Task: estimate the PET-MAD-S 1.6+D3(BJ) (machine-learned potential) result for F1 Ir1 S1 in No. 156 (remark: without LO-TO splitting).
Answer: top optical phonon 437 cm⁻¹

Q: What does rev-vdW-DF2 give for Br2 La2 Si1 in No. 164 (remark: without LO-TO splitting)?
A: The top optical phonon is 277 cm⁻¹.

Q: What does GGA-PBEsol give for Pb2ZrTiO6 in P4mm (remark: without LO-TO splitting)?
A: The top optical phonon is 783 cm⁻¹.

Q: What does PET-OMat-S (machine-learned potential) give for Co4 Fe3 Si1 in No. 123 (remark: without LO-TO splitting)?
A: The top optical phonon is 325 cm⁻¹.

Task: estimate the GGA-PBEsol result for Au1 Cu1 Pd4 Sn2 in No. 47 (remark: without LO-TO splitting).
Answer: top optical phonon 201 cm⁻¹

Task: estimate the GGA-PBEsol result for Al1 Fe1 Re1 Ru1 in No. 216 (remark: without LO-TO splitting).
Answer: top optical phonon 326 cm⁻¹

Q: What does MACE-MPA-0 (machine-learned potential) give for Co1 Hf1 Ru1 Zr1 in No. 216 (remark: without LO-TO splitting)?
A: The top optical phonon is 177 cm⁻¹.

Q: What does PET-OMat-S (machine-learned potential) give for ReFe2Si3 in Cmmm (remark: without LO-TO splitting)?
A: The top optical phonon is 421 cm⁻¹.

Task: estimate the PET-OMAD-S (machine-learned potential) result for Cu1 Ge4 Ir8 Li3 in No. 139 (remark: without LO-TO splitting).
Answer: top optical phonon 484 cm⁻¹

Q: What does MACE-MPA-0 (machine-learned potential) give for SmMnGa in P4/nmm (remark: without LO-TO splitting)?
A: The top optical phonon is 180 cm⁻¹.

Q: What does r²SCAN give for P1 S2 Sc1 Se2 in No. 1 (remark: without LO-TO splitting)?
A: The top optical phonon is 569 cm⁻¹.

Task: estimate the SevenNet-0 (machine-learned potential) result for ReCo3 in P63/mmc (remark: without LO-TO splitting).
Answer: top optical phonon 270 cm⁻¹

Q: What does MACE-MPA-0 (machine-learned potential) give for molybdenum trioxide in No. 191 (remark: without LO-TO splitting)?
A: The top optical phonon is 706 cm⁻¹.
In experiments on MoO3 (Pnma), the highest zone-centre phonon is 1004 cm⁻¹ (298 K, b_u Mo-O1 stretch, infrared spectroscopy).

Task: estimate the PET-OMAD-S (machine-learned potential) result for Ag1 Ir3 V2 in No. 123 (remark: without LO-TO splitting).
Answer: top optical phonon 285 cm⁻¹

Task: estimate the MACE-MPA-0 (machine-learned potential) result for Ca2 O5 Ti2 in No. 47 (remark: without LO-TO splitting).
Answer: top optical phonon 652 cm⁻¹

Q: What does PET-OMAD-S (machine-learned potential) give for Br2 Cl1 H1 Rb4 in No. 10 (remark: without LO-TO splitting)?
A: The top optical phonon is 467 cm⁻¹.

Task: estimate the PET-OMat-S (machine-learned potential) result for Al7 Mn2 Ni2 in No. 12 (remark: without LO-TO splitting).
Answer: top optical phonon 452 cm⁻¹

Task: estimate the GGA-PBEsol result for C1 Ga2 Ti6 in No. 123 (remark: without LO-TO splitting).
Answer: top optical phonon 725 cm⁻¹

Q: What does GGA-PBEsol give for B12 Nb1 in No. 225 (remark: without LO-TO splitting)?
A: The top optical phonon is 1139 cm⁻¹.

Q: What does HSE give for Au1 Ba4 Ru1 in No. 12 (remark: without LO-TO splitting)?
A: The top optical phonon is 101 cm⁻¹.

Task: estimate the SevenNet-l3i5 (machine-learned potential) result for F3 Tl1 Yb1 in No. 221 (remark: without LO-TO splitting).
Answer: top optical phonon 367 cm⁻¹

Task: estimate the GGA-PBEsol result for Fr3RbCu4 in Pmmm (remark: without LO-TO splitting).
Answer: top optical phonon 79 cm⁻¹

Task: estimate the SevenNet-l3i5 (machine-learned potential) result for Fe6 Ti5 V1 in No. 71 (remark: without LO-TO splitting).
Answer: top optical phonon 286 cm⁻¹

Q: What does rVV10 give for C6H12N4O8Ge in No. 2 (remark: without LO-TO splitting)?
A: The top optical phonon is 3227 cm⁻¹.

Task: estimate the HSE result for Cl2 Hg7 O3 in No. 57 (-2% biaxial strain in the (001) plane) (remark: without LO-TO splitting).
Answer: top optical phonon 585 cm⁻¹

Q: What does PET-OMAD-S (machine-learned potential) give for Au1 Li1 S1 in No. 63 (remark: without LO-TO splitting)?
A: The top optical phonon is 372 cm⁻¹.

Task: estimate the r²SCAN result for α-quartz SiO2 in P3221 (remark: without LO-TO splitting).
Answer: top optical phonon 1163 cm⁻¹
When it is measured, the highest zone-centre phonon is 1157 cm⁻¹ (1.5 K, infrared reflectivity fit).

Task: estimate the MACE-MPA-0 (machine-learned potential) result for Cu1 Ni4 Ta3 in No. 47 (remark: without LO-TO splitting).
Answer: top optical phonon 208 cm⁻¹

Task: estimate the GGA-PBEsol result for Ag2CuIn in P4/mmm (remark: without LO-TO splitting).
Answer: top optical phonon 176 cm⁻¹

Task: estimate the SOGGA result for Rh1 Te1 V1 in No. 216 (remark: without LO-TO splitting).
Answer: top optical phonon 191 cm⁻¹

Task: estimate the PET-OMat-S (machine-learned potential) result for B4 Co1 Fe4 Pd3 in No. 38 (remark: without LO-TO splitting).
Answer: top optical phonon 565 cm⁻¹

Q: What does MEAM (force field) give for L12 TiPd3 (+2.4% biaxial strain in the (111) plane) (remark: without LO-TO splitting)?
A: The top optical phonon is 266 cm⁻¹.